Calculated properties

[HSE06] Sn2NpK3Te6 (#12): calculated band gap = 0.00 eV
[r²SCAN] Y6PtP2S3 (C2/m): calculated band gap = 0.00 eV
[HSE06] Cs3Pm3PuS8 (R-3m) (remark: 4f levels left out): calculated band gap = 2.12 eV
[HSE06] MgMo2O10P2 (#1): calculated band gap = 1.97 eV
[HSE06] OsICl6 (#12): calculated band gap = 1.04 eV
[HSE06] C12H12Br6N6Re (#2): calculated band gap = 2.98 eV
[HSE06] CrTlCsCl6 (#149): calculated band gap = 1.00 eV
[HSE06] TiMnCaSrO6 (#4): calculated band gap = 2.91 eV
[r²SCAN] Co30Tm6P19 (#174) (remark: 4f levels left out): calculated band gap = 0.00 eV
[r2SCAN+rVV10] AgY6Se4 (#63): calculated band gap = 0.00 eV
[r²SCAN] Zn8Ni4Zr (#139): calculated band gap = 0.00 eV
[HSE06] Rh3NaRb2F12 (#166): calculated band gap = 3.39 eV
[HSE06] IrNiAs6 (#12): calculated band gap = 0.00 eV
[HSE06] Na2MoO6Se (#198): calculated band gap = 5.09 eV
[HSE06] Li2CeMoF8 (P-1): calculated band gap = 4.46 eV
[r2SCAN+rVV10] GaRbSbH (#156): calculated band gap = 1.10 eV
[HSE06] C16H14N2O (P21/m): calculated band gap = 2.41 eV
[HSE06] CuK2RbF6 (#14): calculated band gap = 4.32 eV
[r²SCAN] PdIr3Sr2Sb4 (#115): calculated band gap = 0.00 eV
[HSE06] V2RbCs3O7 (#12): calculated band gap = 5.09 eV
[HSE06] BiHP4O12 (#2): calculated band gap = 6.69 eV
[HSE06] Hg2GeS (#160): calculated band gap = 0.49 eV
[HSE06] Ir2Sr3O7 (#139): calculated band gap = 0.00 eV; vs measured: band gap = 0.13 eV (single crystal, scanning tunnelling spectroscopy)
[HSE06] La2CaTe2 (#127): calculated band gap = 0.00 eV
[HSE06] NaYB4H16 (#20): calculated band gap = 7.22 eV
[HSE06] CaSb2H2F14 (#14): calculated band gap = 7.53 eV
[HSE06] VTi2Te4 (#8): calculated band gap = 0.45 eV
[HSE06] Rb3FeP2O8 (#12): calculated band gap = 3.44 eV
[HSE06] Na2Mn2VSe6 (C2/m): calculated band gap = 0.00 eV
[HSE06] GaSF (#156): calculated band gap = 4.56 eV
[HSE06] CuLaF6 (#148): calculated band gap = 4.27 eV
[HSE06] ZnY2BaS5 (#140): calculated band gap = 2.05 eV